Computed values

ordered Ba0.5Ca0.5SnO3 (P4/mmm, tetragonal) by rigid-ion Morse (force field) => elastic constant C44 82.64 GPa, Poisson's ratio (Hill average) 0.259, longitudinal speed of sound in a polycrystal 6.615 km/s, transverse speed of sound in a polycrystal 3.773 km/s, elastic Debye temperature 524.6 K
ordered Si0.5Ge0.5 (R-3m, rhombohedral) by GFN1-xTB (tight binding) => elastic constant C44 35.87 GPa
ordered CrW0.5Mo0.5N2 (P3m1, trigonal) by SevenNet-l3i5 (machine-learned potential) => elastic constant C44 46.66 GPa, Poisson's ratio (Hill average) 0.368, longitudinal speed of sound in a polycrystal 6.817 km/s, transverse speed of sound in a polycrystal 3.114 km/s, elastic Debye temperature 495.9 K
CsCl-type NiAl by AM05 => elastic constant C44 137.8 GPa, Poisson's ratio (Hill average) 0.301, longitudinal speed of sound in a polycrystal 6.865 km/s, transverse speed of sound in a polycrystal 3.662 km/s, elastic Debye temperature 535.7 K [experiment: C44 116 GPa, Poisson's ratio 0.313 (298 K)]
Zr4Ti2NbN7 (R-3m, rhombohedral) by MACE-MPA-0 (machine-learned potential) => elastic constant C44 154.8 GPa, Poisson's ratio (Hill average) 0.293, longitudinal speed of sound in a polycrystal 7.918 km/s, transverse speed of sound in a polycrystal 4.282 km/s, elastic Debye temperature 634.6 K
ordered NaTa0.5Nb0.5O3 (R3, rhombohedral) by MACE-MPA-0 (machine-learned potential) => elastic constant C44 47.41 GPa, Poisson's ratio (Hill average) 0.278, longitudinal speed of sound in a polycrystal 5.805 km/s, transverse speed of sound in a polycrystal 3.219 km/s, elastic Debye temperature 461.1 K
Fe5NiTe6 (P-3m1) by PET-OMat-S (machine-learned potential) => elastic constant C44 31.90 GPa, Poisson's ratio (Hill average) 0.117, longitudinal speed of sound in a polycrystal 3.142 km/s, transverse speed of sound in a polycrystal 2.069 km/s, elastic Debye temperature 256.1 K
Ga7As2Sb5 (R3m, rhombohedral) by PET-MAD-S 1.6 (machine-learned potential) => elastic constant C44 29.89 GPa, Poisson's ratio (Hill average) 0.244, Vickers hardness (empirical estimate) 4.936 GPa, longitudinal speed of sound in a polycrystal 4.212 km/s, transverse speed of sound in a polycrystal 2.450 km/s, elastic Debye temperature 269.2 K
CsZnCl3 (R-3m) by SevenNet-0 (machine-learned potential) => elastic constant C44 6.14 GPa, Poisson's ratio (Hill average) 0.334, longitudinal speed of sound in a polycrystal 2.946 km/s, transverse speed of sound in a polycrystal 1.471 km/s, elastic Debye temperature 161.7 K
LiInTe2 (P3m1, trigonal) by PBEsol (remark: doubtful) => elastic constant C44 5.79 GPa, Poisson's ratio (Hill average) 0.358, longitudinal speed of sound in a polycrystal 2.663 km/s, transverse speed of sound in a polycrystal 1.253 km/s, elastic Debye temperature 132.3 K
RhCuAl2 (P4/mmm, tetragonal) by PET-OMat-S (machine-learned potential) => elastic constant C44 97.99 GPa, Poisson's ratio (Hill average) 0.336, longitudinal speed of sound in a polycrystal 5.672 km/s, transverse speed of sound in a polycrystal 2.820 km/s, elastic Debye temperature 396.3 K
CdAl3 (P-6m2, hexagonal) by PBEsol => elastic constant C44 27.00 GPa, Poisson's ratio (Hill average) 0.354, longitudinal speed of sound in a polycrystal 4.855 km/s, transverse speed of sound in a polycrystal 2.306 km/s, elastic Debye temperature 296.8 K